According to HSE06+D3, InGaSSe (R3m) has a theoretical band gap of 1.58 eV.
At the DFT-HSE06 level, Pb5SnSe6 (P-3m1) ((11-20) plane strained biaxially by +3%, remaining dimensions unchanged) shows a theoretical band gap of 0.63 eV.
At the rSCAN level, TaW5Mo4 (P4/mmm) shows a theoretical band gap of 0.00 eV.
According to SG4, Sn5CdTe6 (C2/m) has a theoretical band gap of 0.00 eV.
According to DFT (LDA), Mg6Co4ZnCdSi4 (Cm) has a theoretical band gap of 0.00 eV.
At the LAK level, V2MnAl (P42/mmc) (on the lattice of V2MoAl) shows a theoretical band gap of 0.00 eV.
At the DFT-PBEsol level, Cd4Hg2SeTe5 (Cm) (at a pressure of 1 GPa) (remark: doubtful: the gap is so narrow that the bands may be crossed or inverted) shows a theoretical band gap of 0.08 eV.
Experiment gives Ba2BiTaO6 (R-3) a band gap of 3.2 eV (film, 40 nm, optical absorption). At the HSE06@PBE level, rhombohedral Ba2BiTaO6 (at a pressure of 12 GPa) shows a theoretical band gap of 3.36 eV.
When Mo3Ge (Pm-3n) at ambient pressure is measured, the band gap is 0 eV (a metal, no gap). According to DFT-r2SCAN, A15 Mo3Ge (Pm-3n) (at 3 GPa) has a theoretical band gap of 0.00 eV.
At the DFT-HSE06 level, GeC2As4 (Pn-3m) shows a theoretical band gap of 0.00 eV.
In experiments on unstrained V3B2 (P4/mbm), the band gap is 0 eV (metallic, no gap). At the DFT-HSE06 level, V3B2 (P4/mbm) (-0.8% biaxial strain parallel to (001)) shows a theoretical band gap of 0.00 eV.
At the DFT-PBEsol level, HgZn3S4 (P3m1) (-2% biaxial strain in the (0001) plane) shows a theoretical band gap of 0.76 eV.
At the rVV10 level, C4H6N2S2Sn (Pmmn) (at a pressure of 3 GPa) shows a theoretical band gap of 3.38 eV.
At the DFT-HSE06 level, LiHF2 (R-3m) shows a theoretical band gap of 10.60 eV.
According to DFT-HSE06, ScSb2O4Cl (P4/mmm) (constrained to the LuSb2O4Cl lattice) has a theoretical band gap of 1.79 eV.
At the DFT-HSE06 level, RuNb3C2N2 (P3m1) shows a theoretical band gap of 0.00 eV.
According to MS2, ZnIn3AsSe4 (P1) has a theoretical band gap of 1.17 eV.
At the DFT-HSE06 level, Hf2SnO (Fdd2) (at a pressure of 8 GPa) shows a theoretical band gap of 0.00 eV.
At the sX-LDA level, LaLuCu2O6 (R32) (at a pressure of 12 GPa) shows a theoretical band gap of 0.00 eV.
At the revPBE0 level, CdZn2O3 (P3m1) (+2.25% biaxial strain parallel to (10-10)) shows a theoretical band gap of 1.80 eV.
When RuGe (B20 cubic, P213) is measured, the band gap is 0.15 eV (ceramic, electrical resistivity). At the BEEF-vdW level, RuGe (P6/mmm) shows a theoretical band gap of 0.00 eV.
Measurements on unstrained PdSe2 (layered pentagonal, Pbca) find a band gap of 0.49 eV (300 K, photoconductor spectral response). According to DFT-HSE06, 1T-PdSe2 (P-3m1) (uniaxial [1-100] strain of +2%) has a theoretical band gap of 0.00 eV.
According to DFT-HSE06, Al9Tl3N2 (P-3m1) has a theoretical band gap of 0.00 eV.
According to DFT-HSE06, KHgH3 (Pm-3m) has a theoretical band gap of 0.00 eV.